DFT results

At the RPBE level, ZnSiN2 (space group R-3m, #166) (remark: doubtful: it includes the strain energy of another functional's geometry) shows a formation energy of -0.34 eV per atom. At the PBE level, Cd3SSeTe (space group Imm2) shows a formation energy of -0.55 eV per atom. According to r²SCAN+D3(BJ), CdIn2S4 (space group Ama2, #40) (remark: doubtful: it includes the strain energy of another functional's geometry) has a formation energy of -0.82 eV per atom. At the PBEsol level, CdMgAl2Ga2O8 (space group Imm2) shows a formation energy of -2.39 eV per atom. According to PBEsol, KTaO3 (space group C2/m, #12) has a formation energy of -2.71 eV per atom. In the lab, KTaO3 (perovskite, Pm-3m) shows a formation enthalpy of -1408 kJ/mol (powder, calorimetry). According to LDA, MnRhP4 (space group P2/m) has a formation energy of -0.70 eV per atom. According to PBEsol, SiGe (space group Iba2, #45) has a formation energy of 0.14 eV per atom. According to MS2, Ti2TaRu3 (space group Cmmm, #65) (remark: doubtful: it includes the strain energy of another functional's geometry) has a formation energy of -0.66 eV per atom. At the r2SCAN level, Sn2Te2SSe (space group Cm, #8) (remark: doubtful: it includes the strain energy of another functional's geometry) shows a formation energy of -0.22 eV per atom. At the PBEsol level, PbSn4SeTe4 (space group I4/mmm, #139) shows a formation energy of -0.33 eV per atom. At the PBEsol level, NaAgO (space group I4/mmm) shows a formation energy of -0.82 eV per atom. According to MACE-MPA-0+D3(BJ) (machine-learned potential), R-Nb2O5 (space group C2/m, #12) has a formation energy of -2.70 eV per atom. As measured, Nb2O5 (phase not stated) has a formation enthalpy of -462.96 kcal/mol (298 K). At the r2SCAN level, LuAlO3 (space group R-3c) (remark: doubtful: it includes the strain energy of another functional's geometry) shows a formation energy of -3.53 eV per atom. At the PBE+D3 level, SnGeO4 (space group I41/a, #88) (remark: doubtful: it includes the strain energy of another functional's geometry) shows a formation energy of -1.49 eV per atom. According to PBEsol, Mg2In4SbAs (space group Cc, #9) has a formation energy of -0.10 eV per atom. At the MACE-MPA-0 (machine-learned potential) level, Na3LiCu4O4 (space group Imm2, #44) shows a formation energy of -1.11 eV per atom. At the PET-OMat-S (machine-learned potential) level, In4AsSb3 (space group P-43m, #215) shows a formation energy of -0.13 eV per atom. At the PBEsol level, ScNbSi4 (space group F222, #22) shows a formation energy of -0.57 eV per atom. At the r2SCAN level, Mn2IrGe (space group F-43m, #216) (remark: doubtful: it includes the strain energy of another functional's geometry) shows a formation energy of -0.10 eV per atom. At the PET-OMAD-S (machine-learned potential) level, Ta2NbP3 (space group Amm2) shows a formation energy of -1.05 eV per atom. According to r2SCAN, W6Mo (space group C2/m, #12) (remark: doubtful: it includes the strain energy of another functional's geometry) has a formation energy of 0.00 eV per atom. According to PET-OMat-S+D3(BJ) (machine-learned potential), Bi2Sb2SeTe5 (space group Pm, #6) has a formation energy of -0.21 eV per atom. At the PET-OMAD-S (machine-learned potential) level, AuInSn (space group R-3m) shows a formation energy of -0.20 eV per atom. At the LDA level, VPBr (space group P3m1, #156) (remark: doubtful: it includes the strain energy of another functional's geometry) shows a formation energy of -0.50 eV per atom. According to PBEsol, ScTiN2 (space group P3m1) has a formation energy of -2.03 eV per atom. According to PBEsol, CoNiGeSi (space group P21, #4) has a formation energy of -0.43 eV per atom. According to MACE-MPA-0 (machine-learned potential), InAl2N3 (space group Cm, #8) has a formation energy of -0.93 eV per atom. According to LDA, Ga8PN7 (space group Fm-3m, #225) (remark: doubtful: it includes the strain energy of another functional's geometry) has a formation energy of -0.11 eV per atom. At the LDA level, In5GaAl2P6As2 (space group Cm, #8) shows a formation energy of -0.29 eV per atom. At the LDA level, ZrTi2N3 (space group C2/c, #15) shows a formation energy of -2.37 eV per atom. According to optB88-vdW, Zr3Au4Pb2 (space group P-62m) has a formation energy of -0.21 eV per atom. At the revTPSS level, Sr2ZnTeO6 (space group Fm-3m, #225) shows a formation energy of -2.06 eV per atom.